Calculated properties

| compound | symmetry | case | theory | remark | result | experiment |
|---|---|---|---|---|---|---|
| trigonal Pt₂Al₃ | P3̄m1 | -2.4% [0001] uniaxial strain | PBEsol | - | average volume per atom 16 Å³/atom | - |
| trigonal ordered ReSe₁.₅Te₀.₅ | P3m1 | - | rev-vdW-DF2 | - | calculated band-gap energy 0.0 eV | - |
| orthorhombic BeCu₂SiSe₄ | Fmm2 | - | r2SCAN | - | calculated band-gap energy 1.0 eV | - |
| monoclinic lithium ruthenate | C2/c | ordered C2 structure with 56% unlike-atom pairs | MACE-MPA-0 (machine-learned potential) | - | transverse acoustic velocity vT in polycrystalline form 3.239 km/s; Debye temperature from elastic wave velocities 511.4 K | - |
| hexagonal U₂NiAgSn₂ | P6̄m2 | - | SOGGA11 | - | magnetization M 0.0 μ_B/atom | - |
| PdNi2AsTe | P21/m | - | SG4 | - | density of electronic states g(E) within roughly 0.2 eV on either side of the Fermi level 0.625 states/eV per atom | - |
| tetragonal Sr₄CaCd | P4/mmm | - | PET-OMAD-S (machine-learned potential) | - | polycrystalline shear modulus in the Voigt-Reuss-Hill approximation 10.08 GPa; Young's modulus E in the Hill approximation 24.89 GPa; C11 32.25 GPa; C12 5.25 GPa; C13 11.33 GPa; C33 21.14 GPa | - |
| hexagonal titanium(III) nitride | P6̄m2 | - | WC | - | calculated band-gap energy 0.0 eV | TiN (rock-salt (B1), Fm-3m): band gap = 0 eV (a metal, no gap) |
| tetragonal Gd₄BiSbS₄ | P4/mmm | - | HSE06 | - | maximum atom-resolved spin moment 6.880 Bohr magnetons | - |
| cubic ScCu₅ | F4̄3m | - | r2SCAN | - | formation enthalpy -0.2 eV atom⁻¹ | - |
| tetragonal GeSnO₂I₂ | P4mm | in the unit cell of GeSnO₂Br₂ | rev-vdW-DF2 | - | density of electronic states g(E) within roughly 0.2 eV on either side of the Fermi level 0.544 states/eV per atom | - |
| monoclinic MgZnSSe | Pm | (001)-plane biaxial strain: +1.6%, cell clamped out of plane | PBEsol | - | calculated band-gap energy 1.8 eV | - |
| tetragonal SnNi₃ | I4/mmm | - | PET-OMat-S (machine-learned potential) | - | average volume per atom 13 Å³/atom | SnNi3 (Fm-3m): volume = 13.37 Å³/atom (diffraction) |
| cubic TiCo₇ | Fm3̄m | ε_biax = -0.75% in the (001) plane | PBEsol | - | strain energy per atom 1.089 meV per atom; mean in-plane stress (negative in compression) -2.057 GPa | - |
| Nb5Mn4Rh | P4/mmm | - | revTPSS | - | optical reflectivity at a wavelength of 589 nm 64.60 %; refractive index at 589 nm 4.728; Im(ñ) at 589 nm 4.540; refractive index at 193 nm 0.773; Im(ñ) at 193 nm 2.852 | - |
| ZnS | P3m1 | - | Stillinger-Weber (force field) | - | average volume per atom 20 Å³/atom | ZnS (10-layer polytype, P63mc): volume = 19.76 Å³/atom (diffraction) |
| orthorhombic In₂CrTeO₈ | Cmmm | - | r2SCAN | - | maximum atom-resolved spin moment 2.142 Bohr magnetons | - |
| Zr2Te | P63/mmc | - | PET-OMat-S (machine-learned potential) | - | compression modulus 86 GPa | - |
| tetragonal ordered W₀.₇₅Mo₀.₂₅O₃ | I4mm | +2.4% strain along the [100] axis, no transverse cell relaxation | PET-OMAD-S (machine-learned potential) | - | strain energy per atom 12.00 meV per atom; axial stress under uniaxial loading (tensile positive) 11.23 GPa | - |
| orthorhombic Cu₂CdGeSe₂Te₂ | Fmm2 | -2.4% strain along the [100] axis, no transverse cell relaxation | HSE06 | - | calculated lowest direct bandgap 0.642 eV | - |
| tetragonal MoNbCo₂Si₄ | P4̄m2 | - | LDA | - | density of electronic states g(E) within roughly 0.2 eV on either side of the Fermi level 0.867 states/eV per atom | - |
| HfSn3S6Se2 | P3m1 | - | optB88-vdW | doubtful: it includes the strain energy of another functional's geometry | formation enthalpy -0.8 eV atom⁻¹ | - |
| rhombohedral Bi₃S₄ | R3̄m | (0001)-plane biaxial strain: +1.6%, cell clamped out of plane | HISS | - | density of electronic states g(E) within roughly 0.2 eV on either side of the Fermi level 0.290 states/eV per atom | - |
| rhombohedral MgCoNi₃O₈ | R3̄m | - | r2SCAN | - | density of electronic states g(E) within roughly 0.4 eV on either side of the Fermi level 0.658 states/eV per atom | - |